{"compound": "C8H7BrO2", "space_group": "P-1", "system": "-1% biaxial strain in the (001) plane", "method": "HSE06+D3(BJ)", "calculated electronic band gap [eV]": 3.33}
{"compound": "C4H6Se2", "space_group": "Fdd2", "method": "PBEsol+D3(BJ)", "CBM effective mass [m₀]": 1.21}
{"compound": "Cs2BaCdAs2", "space_group": "Pccm", "method": "HSE06", "crystallographic density Dx [g/cm3]": 4.795, "mean nearest-neighbour (NN) spacing [angstrom]": 3.163}
{"compound": "PdSi", "space_group": "Pm-3m", "method": "SCAN+rVV10", "cell volume per atom [Å³ per atom]": 13.6, "measured": "PdSi (Pnma): volume 14.51 Å³/atom (diffraction)"}
{"compound": "AuPTe", "space_group": "Cm", "system": "-1.2% uniaxial strain along [010]", "method": "MGGAC", "electronic density of states near the Fermi level (within about 0.2 eV) [states/eV per atom]": 0.250}
{"compound": "Sr3NiO4", "space_group": "R-3c", "method": "r²SCAN", "cell volume per atom [Å³ per atom]": 15.5}
{"compound": "Cd3HgS3Se", "space_group": "Amm2", "method": "PBEsol", "ΔEf [eV per atom]": -0.51}
{"compound": "ZrCo2Al", "space_group": "P4/mmm", "system": "P4/mmm order with 67% unlike pairs", "method": "MACE-MPA-0 (machine-learned potential)", "cell volume per atom [Å³ per atom]": 13.9}
{"compound": "VNb2CN2", "space_group": "P-3m1", "system": "on the lattice of TaNb2CN2", "method": "LDA (VWN)", "magnetic moment [μB/atom]": 0.00}
{"compound": "Li2HgSiS2Se2", "space_group": "Aem2", "method": "PBEsol", "CBM effective mass [m₀]": 0.27}
{"compound": "Mg4S2SeTe", "space_group": "P3m1", "system": "+2% biaxial strain in the (0001) plane", "method": "HSE06@PBE", "calculated minimum vertical band gap [eV]": 2.385}
{"compound": "Hf2ZrN2", "space_group": "R3m", "method": "HSE06", "remark": "doubtful: it includes the strain energy of another functional's geometry", "ΔEf [eV per atom]": -1.61}
{"compound": "Hf2Ga3", "space_group": "Cmcm", "system": "+0.75% uniaxial strain along [010]", "method": "PET-OMat-S (machine-learned potential)", "strain energy [meV atom⁻¹]": 0.178, "uniaxial stress (+ tensile, − compressive) [GPa]": 0.671}
{"compound": "Mg5RhCu", "space_group": "P4/mmm", "method": "PET-OMAD-S (machine-learned potential)", "second-order elastic constant C44 [GPa]": 35.60, "VRH Poisson's ratio": 0.300, "polycrystalline longitudinal sound velocity [km/s]": 5.046, "S-wave velocity of the polycrystalline material [km/s]": 2.697, "Debye temperature from elastic wave velocities [K]": 337.8}
{"compound": "TiBi2FeO6", "space_group": "R-3", "method": "LDA+U", "maximum spin magnetic moment on a single atom [μ_B]": 3.587}
{"compound": "La3NbO7", "space_group": "Cmcm", "system": "+1.6% uniaxial strain along [010]", "method": "MACE-MPA-0 (machine-learned potential)", "strain energy [meV atom⁻¹]": 1.537, "uniaxial stress (+ tensile, − compressive) [GPa]": 2.009}